{"formula": "Ni2Sc2Si", "sg": "Immm", "xc": "r²SCAN", "ΔE_f [eV per atom]": -0.7}
{"formula": "Co3Ge2Si", "sg": "P-3m1", "xc": "PET-OMat-S (machine-learned potential)", "ΔE_f [eV per atom]": -0.1}
{"formula": "Gadox (Gd2O2S)", "xc": "r²SCAN", "ΔE_f [eV per atom]": -3.4, "measured": "formation enthalpy = -1744 kJ/mol, or -3.615 eV/atom (powder, average of compiled experimental values)"}
{"formula": "CaGaIrO6Sr", "sg": "Cm", "xc": "rMS-RPBEl", "remark": "doubtful: it includes the strain energy of another functional's geometry", "ΔE_f [eV per atom]": -1.7}
{"formula": "Cu9MgSn2", "sg": "R-3m", "xc": "SCAN", "remark": "doubtful: it includes the strain energy of another functional's geometry", "ΔE_f [eV per atom]": 0.0}
{"formula": "InAlPSb", "sg": "P3m1", "xc": "r2SCAN+D3(BJ)+SOC", "remark": "doubtful: it includes the strain energy of another functional's geometry", "ΔE_f [eV per atom]": -0.3}
{"formula": "V3MoRu12", "sg": "Imm2", "xc": "HSE06", "remark": "doubtful: it includes the strain energy of another functional's geometry", "ΔE_f [eV per atom]": -0.1}
{"formula": "Rh5Ru4", "sg": "I4/mmm", "xc": "vdW-DF3-opt1", "remark": "doubtful: it includes the strain energy of another functional's geometry", "ΔE_f [eV per atom]": 0.0}
{"formula": "CoRh2S2Se2", "sg": "Imma", "xc": "HSE06", "remark": "doubtful: it includes the strain energy of another functional's geometry", "ΔE_f [eV per atom]": -0.4}
{"formula": "PtV2", "sg": "Fmmm", "xc": "HSE06", "remark": "doubtful: it includes the strain energy of another functional's geometry", "ΔE_f [eV per atom]": -0.4}
{"formula": "La4SrTe5", "sg": "I4/mmm", "xc": "AM05", "remark": "doubtful: it includes the strain energy of another functional's geometry", "ΔE_f [eV per atom]": -1.6}
{"formula": "Br2NbSe2", "sg": "C2/m", "xc": "r2SCAN+D3(BJ)", "ΔE_f [eV per atom]": -1.0}
{"formula": "Ga2Ru8Ta5Zr", "sg": "P2/m", "xc": "r²SCAN", "ΔE_f [eV per atom]": -0.5}
{"formula": "Ni3CN", "sg": "Cmcm", "xc": "AM05", "remark": "doubtful: it includes the strain energy of another functional's geometry", "ΔE_f [eV per atom]": 0.4}
{"formula": "RhV", "sg": "Cmmm", "xc": "rev-vdW-DF2", "remark": "doubtful: it includes the strain energy of another functional's geometry", "ΔE_f [eV per atom]": -0.4}
{"formula": "AgCoY2", "sg": "P4/mmm", "xc": "PBEsol", "ΔE_f [eV per atom]": -0.2}
{"formula": "Ag7Ba3In2", "sg": "R-3m", "xc": "BEEF-vdW", "remark": "doubtful: it includes the strain energy of another functional's geometry", "ΔE_f [eV per atom]": -0.2}
{"formula": "Fe4Si2Zr", "sg": "P42/mnm", "xc": "HSE06", "remark": "doubtful", "ΔE_f [eV per atom]": -0.4}
{"formula": "ordered MoSSe0.5Te0.5", "sg": "C2/m", "xc": "MACE-MPA-0+D3(BJ) (machine-learned potential)", "ΔE_f [eV per atom]": -0.7}
{"formula": "ordered Sr0.375Ca0.625", "sg": "R-3m", "xc": "r²SCAN", "ΔE_f [eV per atom]": 0.0}
{"formula": "ordered MoS1.4Se0.2Te0.4", "sg": "Cm", "xc": "SOGGA", "remark": "doubtful: it includes the strain energy of another functional's geometry", "ΔE_f [eV per atom]": -0.8}
{"formula": "Hg6SSeTe4", "sg": "Cm", "xc": "optB88-vdW", "ΔE_f [eV per atom]": -0.1}
{"formula": "BSb2Zr6", "sg": "P-62m", "xc": "PET-OMat-S (machine-learned potential)", "ΔE_f [eV per atom]": -0.6}
{"formula": "CGe6Si5", "sg": "Cm", "xc": "PBEsol", "ΔE_f [eV per atom]": 0.2}
{"formula": "Ba4BiSb3Zn2", "sg": "Cm", "xc": "PET-OMat-S (machine-learned potential)", "ΔE_f [eV per atom]": -0.8}
{"formula": "BeCd2Mg3Se6", "sg": "P1", "xc": "r²SCAN", "ΔE_f [eV per atom]": -1.1}
{"formula": "Ag3Au2CuIn8", "sg": "P1", "xc": "HSE06", "remark": "doubtful: it includes the strain energy of another functional's geometry", "ΔE_f [eV per atom]": -0.1}
{"formula": "O6Pb3Sn", "sg": "R-3", "xc": "r2SCAN+rVV10", "remark": "doubtful: it includes the strain energy of another functional's geometry", "ΔE_f [eV per atom]": -1.4}
{"formula": "Cu2Y3Zn4", "sg": "C2/m", "xc": "r2SCAN+SOC", "remark": "doubtful: it includes the strain energy of another functional's geometry", "ΔE_f [eV per atom]": -0.4}
{"formula": "As2CaCu2F2Pb", "sg": "Imma", "xc": "r²SCAN", "ΔE_f [eV per atom]": -1.4}
{"formula": "LaLu4S12Sc3", "sg": "Pm", "xc": "PBEsol", "ΔE_f [eV per atom]": -2.0}
{"formula": "Ge4Se2Sn3Te5", "sg": "Cm", "xc": "LDA", "ΔE_f [eV per atom]": -0.2}